DFT results

When Si7C in P-4m2, No. 115 is calculated with LDA (VWN), the density of states within about 0.2 eV of the Fermi level is 0.046 states/eV per atom.
When MoNiAl2 in Fm-3m, No. 225 is calculated with HSE06, the density of states within about 0.2 eV of the Fermi level is 0.656 states/eV per atom and the mean Fermi velocity is 5.407 10⁵ m/s.
As measured, MnCoGe (hexagonal Ni2In-type, P63/mmc) has an ordered moment of 2.4 μB (for Mn, NMR). We ran AM05 on hexagonal MnCoGe in P63/mmc (+1.6% biaxial strain in the (10-10) plane) and found that its density of states within about 0.2 eV of the Fermi level is 0.873 states/eV per atom, its spin polarisation near the Fermi level is -32.65 % and its largest spin moment on one atom is 2.995 μB.
When TiRhAl2 in P4/mmm, No. 123 (cell parameters taken from TiAgAl2) is calculated with MS2, the density of states within about 0.2 eV of the Fermi level is 0.626 states/eV per atom and the mean Fermi velocity is 3.867 10⁵ m/s.
When ScAgCuSn in F-43m, No. 216 is calculated with LDA (VWN), the density of states within about 0.2 eV of the Fermi level is 0.348 states/eV per atom and the mean Fermi velocity is 7.208 10⁵ m/s.
When MgCdInBi in Pmmm (-0.8% uniaxial strain along [001]) is calculated with HSE06, the density of states within about 0.2 eV of the Fermi level is 0.335 states/eV per atom and the mean Fermi velocity is 10.19 10⁵ m/s.
We ran HISS+SOC on Hf4InC2Se in P-6m2, No. 187 and found that its density of states within about 0.2 eV of the Fermi level is 0.131 states/eV per atom.
We ran PBEsol on Hf3Au in Pm-3n and found that its density of states within about 0.2 eV of the Fermi level is 0.937 states/eV per atom.
We ran TM on RhPt3 in Pm-3m, No. 221 and found that its density of states within about 0.2 eV of the Fermi level is 1.780 states/eV per atom.
We ran PBEsol on Ce2AuZnSi2 in P-6m2, No. 187 (remark: doubtful) and found that its density of states within about 0.2 eV of the Fermi level is 2.648 states/eV per atom.
We ran LDA on BaNi2Si in R-3m, No. 166 and found that its density of states within about 0.2 eV of the Fermi level is 0.732 states/eV per atom and its mean Fermi velocity is 4.122 10⁵ m/s.
When TaW2Ga in P4/mmm, No. 123 (cell parameters taken from TaV2Ga) is calculated with LDA, the density of states within about 0.2 eV of the Fermi level is 0.739 states/eV per atom and the mean Fermi velocity is 3.790 10⁵ m/s.
When Mo2AlRh in Cmmm, No. 65 (cell parameters taken from Mo2IrRh) is calculated with HISS, the density of states within about 0.2 eV of the Fermi level is 0.567 states/eV per atom and the mean Fermi velocity is 4.589 10⁵ m/s.
We ran PBEsol+SOC on FeCu4S4 in I-42m, No. 121 and found that its density of states within about 0.2 eV of the Fermi level is 0.345 states/eV per atom, its largest spin moment on one atom is 2.957 μB and its largest orbital moment on one atom, in size is 0.017 μB.
We ran r2SCAN+SOC on TiZn2 in P-62m, No. 189 (remark: doubtful: the average over energy may be far from the value at the Fermi level itself, and can even change the other way) and found that its density of states within about 0.2 eV of the Fermi level is 0.486 states/eV per atom.
When LaScSe2 in R-3m, No. 166 (cell parameters taken from YScSe2) is calculated with AM05, the density of states within about 0.2 eV of the Fermi level is 0.521 states/eV per atom and the mean Fermi velocity is 6.258 10⁵ m/s.
When Ba2Au2Zn in Immm, No. 71 is calculated with WC, the density of states within about 0.2 eV of the Fermi level is 0.500 states/eV per atom.
We ran HSE06 on δ-Pd2Al3 in P-3m1 and found that its density of states within about 0.2 eV of the Fermi level is 0.206 states/eV per atom.
We ran r2SCAN+SOC on ordered SrGa1.5Al0.5 in Cm, No. 8 and found that its density of states within about 0.2 eV of the Fermi level is 0.177 states/eV per atom.
When Ga3AlAs3N in Pmm2 (on the lattice of Ga3AlP3N) is calculated with HSE06, the density of states within about 0.2 eV of the Fermi level is 0.017 states/eV per atom.
When HfInZn in P4/nmm is calculated with PBEsol, the density of states within about 0.2 eV of the Fermi level is 0.563 states/eV per atom, the Drude plasma energy (mean over directions) is 4.372 eV, the Drude plasma energy (in the basal plane) is 4.639 eV, the Drude plasma energy (along c) is 3.782 eV, the resistivity times mean free path, ρλ (mean over directions) is 14.80 10⁻¹⁶ Ω m² and the resistivity times mean free path, ρλ (in the basal plane) is 13.48 10⁻¹⁶ Ω m².
We ran revTPSS on NbAg in P4/nmm, No. 129 and found that its density of states within about 0.2 eV of the Fermi level is 0.753 states/eV per atom.
When MgHfAg4 in Cmmm, No. 65 (at 1.5 gigapascals) is calculated with OFR2, the density of states within about 0.2 eV of the Fermi level is 0.392 states/eV per atom.
When Co3PdGeSi3 in R3, No. 146 is calculated with HSE06, the density of states within about 0.2 eV of the Fermi level is 0.315 states/eV per atom.